Calculations on CdHg3MgSe5 [Imm2] (at 1.5 GPa) with DFT (r2SCAN) yield a median optical transition energy of 3.941 eV.
Calculations on Mn2PbAl [P4/mmm, tetragonal] with HLE17 (remark: doubtful: the cells may differ in a second way, such as a distortion that only some of them made, so their differences needn't come from the stated change) yield a magnetic moment per atom of 1.80 μB per atom.
With DFT-PBEsol, we obtain for AlB2As3 [P6_3mc, hexagonal] a calculated energy gap of 0.00 eV.
With GAM, we obtain for InSbTe2 [P4/mmm, tetragonal] (remark: doubtful: the k-mesh, or the interpolation on it, may be too coarse) a Voigt–Reuss–Hill shear modulus of 14.06 GPa, a modulus of elasticity (Hill average) of 36.70 GPa, an elastic modulus C11 of 45.60 GPa, an elastic modulus C13 of 21.53 GPa and an elastic modulus C33 of 52.41 GPa.
With MACE-MPA-0 (machine-learned potential), we obtain for DyInSe2 [R-3m, rhombohedral] a lowest optical-branch frequency at the BZ center (negative for an imaginary mode) of 38.28 cm^-1.
With DFT-PBEsol, we obtain for As3Te2S2 [C2/m, monoclinic] an average DOS within approximately ±0.2 eV of the Fermi level of 0.379 states/eV per atom.
With rev-vdW-DF2, we obtain for ZnAs2Te [R3m] a CBM effective mass of 0.20 m0.
Calculations on PbIn2SnO6 [R-3] with DFT-PBEsol yield a lowest optical-branch frequency at the BZ center (negative for an imaginary mode) of 64.62 cm^-1, an average electronic part of the relative permittivity of 4.680 and a mean long-wavelength refractive index of 2.163.
With optB88-vdW, we obtain for WPtGe [Pnma, orthorhombic] an average DOS within approximately ±0.4 eV of the Fermi level of 0.628 states/eV per atom.
Calculations on La2Hf2O5Se2 [I4/mmm, tetragonal] (+1.5% biaxial strain in (001), no Poisson relaxation) with DFT (r2SCAN) yield a CBM effective mass of 0.65 m0.
With GFN1-xTB (tight binding), we obtain for CSi5 [R32, rhombohedral] ((0001) plane strained biaxially by -0.5%) a strain energy E_s of 0.596 meV per atom and a mean biaxial stress (tension positive) of -1.107 GPa.
Calculations on C2H7NS [Cc, monoclinic] (at 4.5 gigapascals) with HSE06+D3 yield a volume of 7.7 Å³/atom. When C2H7NS (Cc) at ambient pressure is measured, the volume is 9.54 Å³/atom (193 K, diffraction).
With hybrid DFT (HSE06), we obtain for Cd5Hg3S8 [P3m1, trigonal] ((11-20) plane strained biaxially by +1.6%) a calculated energy gap of 1.13 eV.
Calculations on Ge6SSe4Te [Cm] (at 3 GPa) with TASK yield a calculated lowest direct bandgap of 0.566 eV.
Calculations on MoReS4 [P-6m2] with rev-vdW-DF2 yield a spin polarization near E_F of 12.73 % and a maximum local spin moment of 0.326 μ_B.
Calculations on FeTi2S4 [Fd-3m, cubic] with SevenNet-l3i5 (machine-learned potential) (remark: not the ground state) yield a longitudinal wave velocity of the polycrystalline aggregate of 5.640 km/s, an aggregate shear-wave velocity V_S of 1.950 km/s and an elastic Debye temperature θ_D of 252.4 K.
With hybrid DFT (HSE06), we obtain for ZrCrSb [Pnma] (+0.8% uniaxial strain along [010]) a calculated energy gap of 0.00 eV.
Calculations on NbMoAs4 [P2/m, monoclinic] (applied [010]–[001] shear of +1.5%) with hybrid DFT (HSE06) yield an average DOS within approximately ±0.4 eV of the Fermi level of 0.238 states/eV per atom, a strain energy E_s of 1.472 meV per atom and a σ_shear of 1.848 GPa.
Calculations on V6Al2C [Immm, orthorhombic] with SevenNet-0 (machine-learned potential) (remark: doubtful) yield a formation energy of -0.26 eV per atom.
Calculations on Sc4WMn5 [P4/mmm, tetragonal] with rev-vdW-DF2+SOC yield an average DOS within approximately ±0.2 eV of the Fermi level of 1.181 states/eV per atom, a maximum local spin moment of 2.004 μ_B and a largest single-atom μ_orb (magnitude) of 0.027 μ_B.
Calculations on Sr3PbHf2O9 [P-3m1] with hybrid DFT (HSE06) yield a calculated energy gap of 4.76 eV.
Calculations on C4Br4S3 [P-1, triclinic] ((010) plane strained biaxially by -1.5%) with HSE06+D3 (remark: doubtful) yield a CBM effective mass of 1.72 m0.
Calculations on C6H11NSe5 [P1, triclinic] (at 6 gigapascals) with r2SCAN+D3(BJ)-ATM yield a volume of 10.3 Å³/atom.
Calculations on MgCd3S3Se [Fmm2, orthorhombic] with hybrid DFT (HSE06) yield a relative energy E_rel (reference: Pmmm ordering) of -3.049 meV per atom.